First-principles data

formula, symmetry, case, functional, remark, result, lab value
VTaC2, R-3m, +1.5% uniaxial strain along [0001], PBEsol, -, computed band gap 0.0 eV, -
indium scandium aluminum nitride In3Sc2AlN6, P31m, -, PET-OMat-S (machine-learned potential), -, K0 136 GPa, -
Ir-Ag-Ni compound Ir6AgNi, P-6m2, -, MACE-MPA-0 (machine-learned potential), -, c44 72.81 GPa; Poisson's ratio νH in the Hill approximation 0.346; aggregate compressional wave velocity VP 4.719 km/s; shear sound speed (polycrystalline) 2.292 km/s; θD from elastic constants 315.5 K, -
Hf-Ti-W-Mo compound HfTiW2Mo2, Imm2, -, WC, -, electronic density of states near the Fermi level (within about 0.2 eV) 0.500 states/eV per atom, -
GaP, R-3m, -0.5% biaxial strain in the (11-20) plane, PBEsol, -, c lattice constant 18.98 Å; mass density 4.172 g/cm3; average nearest-neighbor distance ⟨dNN⟩ 2.280 Å; minimum first-shell coordination distance d_min of Ga 2.361 Å; largest Ga–ligand distance in the first coordination shell 2.438 Å; lattice strain perpendicular to the (11-20) planes 0.256 %, "unstrained GaP (cubic -43m, F-43m): density = 4130 kg/m³"
Nb-Cu compound NbCu, R-3m, -, PBEsol, -, electronic density of states near the Fermi level (within about 0.2 eV) 0.836 states/eV per atom; average vF 5.460 10⁵ m/s, -
PbHfO2F2, R3m, -, SevenNet-l3i5 (machine-learned potential), -, c44 44.88 GPa; Poisson's ratio νH in the Hill approximation 0.326; aggregate compressional wave velocity VP 4.110 km/s; shear sound speed (polycrystalline) 2.089 km/s; θD from elastic constants 287.6 K, -
TiMoS3Se, P3m1, -, PBE, doubtful, electronic density of states near the Fermi level (within about 0.2 eV) 0.268 states/eV per atom, -
cadmium titanium oxide Cd2TiO4, Pbam, -, PBEsol, -, average electron effective mass 0.26 m0, -
KCrSe2, R-3m, +1.5% biaxial strain in the (0001) plane, MACE-MPA-0 (machine-learned potential), -, energy relative to the unstrained structure 3.187 meV atom⁻¹; half-trace of the in-plane stress tensor (compression negative) 1.396 GPa, -
indium gallium sulfide InGaS3, R3c, under +1.5% shear between [11-20] and [1-100], PBE, -, average nearest-neighbor distance ⟨dNN⟩ 2.431 Å; minimum first-shell coordination distance d_min of Ga 2.387 Å; largest Ga–ligand distance in the first coordination shell 2.699 Å, -
Mo2GeSi3, Aem2, -, r2SCAN, -, formation energy per atom -0.4 eV atom⁻¹, -
ScSi2NbO8, I-4m2, -, PBE, -, hole conductivity effective mass (directional harmonic mean) 2.569 m0, -
Sr2HfTiO6, P4/mmm, -1.5% biaxial strain in the (100) plane, PBEsol, -, average electron effective mass 0.59 m0, -
InAlAsSb, Pmm2, -, PBEsol, -, formation energy per atom -0.2 eV atom⁻¹, -
zirconium titanium tungsten silicide ZrTiWSi6, P2, ε_biax = -0.75% in the (001) plane, r2SCAN, -, computed band gap 0.0 eV, -
indium gallium oxide InGaO3, R-3c, -, r2SCAN, -, volume 11 Å³ per atom, InGaO3 (P63/mmc): volume = 11.42 Å³/atom (diffraction)
Ta2NbP3, P-6, -, PW91, -, computed band gap 0.0 eV, -
SnSeTe, -, 2D form, PET-OMAD-S (machine-learned potential), without LO-TO splitting, highest Γ-point phonon frequency 215 1/cm, -
Si2C3, I-4m2, "+2.4% uniaxial strain along [001], other dimensions held", GFN1-xTB (tight binding), -, "energy relative to the unstrained structure 7.562 meV atom⁻¹; uniaxial stress (+ tensile, − compressive) 9.982 GPa", -
ZrSiC2, P3m1, ε_biax = -1.6% in the (0001) plane, r²SCAN+D3(BJ)-ATM, -, hole conductivity effective mass (directional harmonic mean) 0.845 m0, -
VZrSe4, P-6m2, on the lattice of VReSe4, vdW-DF2, -, electronic density of states near the Fermi level (within about 0.2 eV) 0.292 states/eV per atom; near-EF spin polarization -21.19 %; maximum atom-resolved spin moment 1.007 μ_B, -
cesium lithium oxide CsLiO, P63/mmc, -, optB88-vdW, -, c13 16.70 GPa; c33 92.43 GPa; c44 17.24 GPa; Poisson's ratio νH in the Hill approximation 0.267; aggregate compressional wave velocity VP 3.923 km/s; shear sound speed (polycrystalline) 2.211 km/s, -
scandium aluminum oxide Sc3AlO6, R3, -, RPBE, without LO-TO splitting, highest Γ-point phonon frequency 636 1/cm, -